Computed values

manganese(II) bromide (space group P-3m1, no. 164) | LAK (remark: not the ground state) | magnetic moment per atom: 1.7 Bohr magnetons per atom
F7HfHgMn (space group Cmcm, no. 63) | PBE+U | magnetic moment per atom: 0.5 Bohr magnetons per atom
S8TaTi2V (space group Cmm2, no. 35) | DFT (r2SCAN) | magnetic moment per atom: 0.1 Bohr magnetons per atom
Au2CoCuPd2 (space group Pm, no. 6), -1% biaxial strain in the (001) plane | DFT (PBEsol) | magnetic moment per atom: 0.4 Bohr magnetons per atom
NaCl-type chromium monotelluride | DFT (PBEsol) | magnetic moment per atom: 2.0 Bohr magnetons per atom; vs experiment: CrTe (NiAs-type hexagonal, P63/mmc): saturation moment per atom = 1.15 μB (2 K, vibrating sample magnetometry)
CoTiF6 (space group P4/mmm), P4/mmm order with 67% unlike pairs | HSE03 (remark: doubtful: the run may have ended in a false, metastable or unconverged electronic or spin state) | magnetic moment per atom: 0.4 Bohr magnetons per atom
CeZnSbO (space group P4/nmm) | DFT (LDA) | magnetic moment per atom: 0.2 Bohr magnetons per atom
Al2CoPt (space group Fm-3m, no. 225), on the lattice of CoNiAl2 | DFT (PBE) | magnetic moment per atom: 0.2 Bohr magnetons per atom
HfVS4, sheet, -1.6% uniaxial strain in its plane, at right angles to a shortest lattice vector | DFT (PBEsol) | magnetic moment per atom: 0.2 Bohr magnetons per atom
Pb2Se6TiV (space group Pmm2, no. 25) | DFT (LDA) | magnetic moment per atom: 0.1 Bohr magnetons per atom
S2Te2VW (space group P-6m2, no. 187), on the lattice of WMoS2Te2 | rev-vdW-DF2 | magnetic moment per atom: 0.2 Bohr magnetons per atom
CoMnNi3Pd3 (space group P-4m2, no. 115), -0.5% biaxial strain in the (001) plane | DFT (PBEsol) | magnetic moment per atom: 1.1 Bohr magnetons per atom
EuGe2Mn6Sn4 (space group P6/mmm, no. 191) | PBE+U | magnetic moment per atom: 0.5 Bohr magnetons per atom
Cr2CoTl (space group Fm-3m) | optB86b-vdW | magnetic moment per atom: 1.8 Bohr magnetons per atom
FeO3Ti (space group R3c, no. 161) | DFT (PBEsol) | magnetic moment per atom: 0.0 Bohr magnetons per atom
VSi4C4Sn (space group P3m1) | DFT (PBE) | magnetic moment per atom: 0.2 Bohr magnetons per atom
CrN2W (space group P3m1, no. 156) | DFT (PBE) | magnetic moment per atom: 0.5 Bohr magnetons per atom
potassium chromite (space group C2/m, no. 12), +2% biaxial strain in the (100) plane, other dimensions held | DFT (PBEsol) | magnetic moment per atom: 0.0 Bohr magnetons per atom
Re2Se3Te (space group P3m1, no. 156) | PBE+D3(BJ) | magnetic moment per atom: 0.1 Bohr magnetons per atom
CuFeMn4O8 (space group F-43m, no. 216) | MS2 (remark: not the ground state) | magnetic moment per atom: 0.9 Bohr magnetons per atom
Cr2ILiO6 (space group P-31m, no. 162) | PBE+U | magnetic moment per atom: 0.0 Bohr magnetons per atom
HfO6PbTi2 (space group R32, no. 155) | DFT (r2SCAN) | magnetic moment per atom: 0.2 Bohr magnetons per atom
GaLi4V2 (space group Pbam, no. 55) | DFT (PBE) | magnetic moment per atom: 0.0 Bohr magnetons per atom
Ni2O4Zn (space group I41/a, no. 88) | DFT (PBEsol) | magnetic moment per atom: 0.3 Bohr magnetons per atom
Ag10CoO12Pb3 (space group C2, no. 5) | PBE+U | magnetic moment per atom: 0.2 Bohr magnetons per atom
FeNiPt (space group P3m1, no. 156) | DFT (PBEsol) | magnetic moment per atom: 1.2 Bohr magnetons per atom
FeCoPtNi (space group Pmmm), -2% biaxial strain in the (001) plane | DFT (PBE) | magnetic moment per atom: 1.4 Bohr magnetons per atom; vs experiment: unstrained Fe0.25Co0.25Ni0.25Pt0.25 (alloy, Fm-3m): saturation moment per atom = 1.456 μB (50 K, isothermal magnetization curve)
FeCl2 (space group P42/mnm) | PBE+U (remark: not the ground state) | magnetic moment per atom: 1.3 Bohr magnetons per atom; vs experiment: FeCl2 (R-3m): saturation moment per atom = 1.467 μB (single crystal, in a saturating field, 4.2 K, saturation magnetisation above the metamagnetic transition)
O4TiV (space group Pmmm, no. 47) | DFT (r2SCAN) | magnetic moment per atom: 0.2 Bohr magnetons per atom
Rb2LiGdCl6 (space group Fm-3m) | PBE+U | magnetic moment per atom: 0.7 Bohr magnetons per atom
Co2Rh3Ru (space group C2/m, no. 12), -1.2% biaxial strain in the (001) plane | DFT (PBEsol) | magnetic moment per atom: 0.4 Bohr magnetons per atom
Ca2O6RuTi (space group P4/mmm, no. 123) | DFT (PBE) | magnetic moment per atom: 0.1 Bohr magnetons per atom